- EuO5Sc3 (space group Cmcm, orthorhombic): DFT-r2SCAN net magnetic moment μ 0.00 μ_B/atom
- BrGdO (space group R-3m, rhombohedral): r²SCAN+rVV10 volume 21.4 Å3/atom
- B2BiF3O3 (space group Cm, monoclinic): DFT-HSE06 net magnetic moment μ 0.00 μ_B/atom
- K3CoCl5 (space group P4/mmm): r²SCAN+rVV10 E_f -1.84 eV atom⁻¹
- GeNiS (space group Pca21, orthorhombic): DFT-HSE06 calculated direct gap Eg^dir 0.57 eV
- Er2IrRh (space group P4/mmm, tetragonal): DFT-r2SCAN E_f -1.01 eV atom⁻¹
- Bi4Pb5Pd (space group I-4, tetragonal): DFT-PBE E_f -0.04 eV atom⁻¹
- ordered Cs0.75K0.25Cl (space group P4/mmm, tetragonal): r²SCAN+rVV10 E_f -2.30 eV atom⁻¹
- CrCuF5 (space group P-1, triclinic): r²SCAN+U crystallographic density Dx 4.09 g/cc, signed distance to the hull of all other phases (positive above) 29 meV per atom
- FeMn (space group P4/mmm, tetragonal): DFT-PBE net magnetic moment μ 0.40 μ_B/atom
- Hf4LuN5 (space group R-3m, rhombohedral): DFT-r2SCAN crystallographic density Dx 13.44 g/cc, signed distance to the hull of all other phases (positive above) 26 meV per atom, cohesive energy per atom 7.31 eV atom⁻¹, DOS at the Fermi level 0.26 per eV per atom
- PtSi3Sr (space group I4mm, tetragonal): DFT-r2SCAN volume 18.5 Å3/atom
- INSr2 (space group R-3m, rhombohedral): DFT-PBE net magnetic moment μ 0.00 μ_B/atom
- Al2CaO4 (space group I-4, tetragonal): DFT-r2SCAN volume 13.6 Å3/atom; vs experiment: Al2CaO4 (P21/c): volume 12.73 Å³/atom (diffraction)
- ordered Cs1.5Na0.5Br (space group P-3m1, trigonal): r²SCAN+rVV10 volume 56.8 Å3/atom
- Zr3FeAl3Si2 (space group P-62m): DFT-r2SCAN crystallographic density Dx 5.21 g/cc, cohesive energy per atom 5.29 eV atom⁻¹, DOS at the Fermi level 0.553 per eV per atom
- Li2AlCrS4 (space group P2/m): DFT-PBE volume 15.9 Å3/atom
- AlLiO8S2 (space group P1, triclinic): DFT-HSE06 calculated band gap 8.40 eV
- AlGaMn (space group I4/mmm, tetragonal): DFT-r2SCAN crystallographic density Dx 5.59 g/cc, cohesive energy per atom 3.38 eV atom⁻¹, DOS at the Fermi level 0.332 per eV per atom
- low-temperature GaLiO6Si2 clinopyroxene: DFT-r2SCAN net magnetic moment μ 0.00 μ_B/atom
- LiMgP (space group P-43m, cubic): LAK calculated direct gap Eg^dir 2.49 eV
- Cs2NaLaI6 (space group Fm-3m): r²SCAN+rVV10 crystallographic density Dx 4.19 g/cc, signed distance to the hull of all other phases (positive above) 27 meV per atom, cohesive energy per atom 3.27 eV atom⁻¹; vs experiment: Cs2NaLaI6 (elpasolite): density 4.2 g/cm³ (approximate value, Ce-doped)
- Ti2SiO6 (space group I4/mmm): DFT-PBE crystallographic density Dx 4.53 g/cc, signed distance to the hull of all other phases (positive above) 666 meV per atom, cohesive energy per atom 6.06 eV atom⁻¹
- Ba2H5Ir (space group I4mm, tetragonal): DFT-PBE net magnetic moment μ 0.00 μ_B/atom
- F7Rb3Si (space group P4/mbm, tetragonal): PBE0 calculated direct gap Eg^dir 8.64 eV, crystallographic density Dx 3.68 g/cc, signed distance to the hull of all other phases (positive above) 3 meV per atom
- CN2Tl2 (space group C2/m, monoclinic): rev-vdW-DF2 E_f 0.10 eV atom⁻¹
- MnRhSb (space group F-43m, cubic): DFT-PBE volume 18.9 Å3/atom; vs experiment: volume 19.34 Å³/atom (diffraction)
- Pd3Bi (space group I4/mmm): DFT-r2SCAN volume 17.3 Å3/atom
- ClO2 (space group P-1, triclinic): DFT-HSE06 calculated band gap 0.84 eV
- CsMo2NbS6 (space group P-6, hexagonal): r²SCAN+rVV10 E_f -1.20 eV atom⁻¹
- CrCsMo2O8 (space group P-3m1, trigonal): r²SCAN+U calculated band gap 2.98 eV
- CaCd2Pd (space group Cmcm, orthorhombic): DFT-r2SCAN crystallographic density Dx 6.94 g/cc, cohesive energy per atom 2.61 eV atom⁻¹, DOS at the Fermi level 0.50 per eV per atom